DFT (LDA) run on LiScCoH5 in P4/nmm, +3% biaxial strain in the (001) plane, other dimensions held (remark: doubtful: the gap is so narrow that the bands may be crossed or inverted) finished: calculated minimum direct band gap = 0.057 eV
HSE06@PBE run on ordered Mo0.5W0.5O3 in P4mm, tetragonal, under biaxial strain of +2.25% in the (001) plane, other dimensions fixed finished: calculated minimum direct band gap = 1.756 eV
PBEsol0 run on InGa3AlP5 in R3m, rhombohedral finished: calculated minimum direct band gap = 2.591 eV
hybrid DFT (HSE06) run on Cs3Cl2Br in Immm, orthorhombic, uniaxial [100] strain of -3.6% finished: calculated minimum direct band gap = 5.833 eV
PBE+D3(BJ) run on Mo3SnS5Se3 in P3m1 (remark: doubtful: the gap is so narrow that the bands may be crossed or inverted) finished: calculated minimum direct band gap = 0.433 eV
r2SCANh run on MgGeSb2 in Pna21, orthorhombic, under biaxial strain of +1% in the (001) plane, other dimensions fixed finished: calculated minimum direct band gap = 1.165 eV
revPBE+D3(BJ) run on γ-Si3N4, +1.6% (110) biaxial strain finished: calculated minimum direct band gap = 3.179 eV [measured: unstrained Si3N4 (c (cubic), Fd-3m): band gap 4.8 eV]
hybrid DFT (HSE06) run on Cs2FeCdC6N6 in Fm-3m, cubic finished: calculated minimum direct band gap = 5.795 eV
HSE06@PBE run on Ga8TeSe7 in P3m1, -2.4% biaxial strain in the (0001) plane, other dimensions held finished: calculated minimum direct band gap = 1.273 eV
PBE+D3 run on KLaSn2O6 in P4/mmm, tetragonal finished: calculated minimum direct band gap = 1.757 eV
GW (G₀W₀@PBE) run on zincblende BP in F-43m, cubic, uniaxially strained by +3% along [111], zero transverse strain finished: calculated minimum direct band gap = 3.803 eV [measured: BP (F-43m): smallest direct gap 4.25 eV (film, photo- and electroreflectance)]
hybrid DFT (HSE06) run on ScIn2AlO6 in P-6m2 finished: calculated minimum direct band gap = 4.140 eV
GW (G₀W₀@PBE) run on tetragonal PbTiO3, cell parameters taken from BaTiO3 finished: calculated minimum direct band gap = 3.827 eV
hybrid DFT (HSE06) run on cubic perovskite PbGeO3, uniaxial [001] strain of -2% finished: calculated minimum direct band gap = 3.043 eV
r2SCAN+rVV10 run on SnTiS2Se2 in P3m1, trigonal finished: calculated minimum direct band gap = 0.490 eV
HSE06@PBE run on CsKMgSe2 in P-4m2, tetragonal, at 4.5 GPa finished: calculated minimum direct band gap = 3.042 eV
GW (G₀W₀@PBE) run on ordered Cd0.25Zn0.75O in Cm, monoclinic, uniaxial [100] strain of +2% finished: calculated minimum direct band gap = 1.018 eV [measured: Cd0.25Zn0.75O (alloy, P63mc): band gap 2.46 eV (film, near-band-edge luminescence)]
DFT (LDA) run on rocksalt BaTe in Fm-3m, cubic finished: calculated minimum direct band gap = 1.668 eV
HSE06@PBE run on HfSnO4 in P-4m2 finished: calculated minimum direct band gap = 3.393 eV
HSE03 run on GaB3SbN3 in R3m, rhombohedral finished: calculated minimum direct band gap = 4.011 eV
PBEsol+D3 run on ordered Sb2S1.5Se1.5 in Pmc21, orthorhombic finished: calculated minimum direct band gap = 0.878 eV [measured: Sb2S1.5Se1.5 (alloy, Pnma): band gap 1.33 eV (nanostructure, optical absorption)]
DFT-PBEsol run on Sn2Ge2SSeTe2 in Pm, monoclinic finished: calculated minimum direct band gap = 0.351 eV
DFT-PBE run on GeSi2 in P3m1, trigonal, uniaxially strained by -3% along [0001], zero transverse strain finished: calculated minimum direct band gap = 0.785 eV
HSEsol run on In2ScAlN4 in P3m1, trigonal finished: calculated minimum direct band gap = 1.815 eV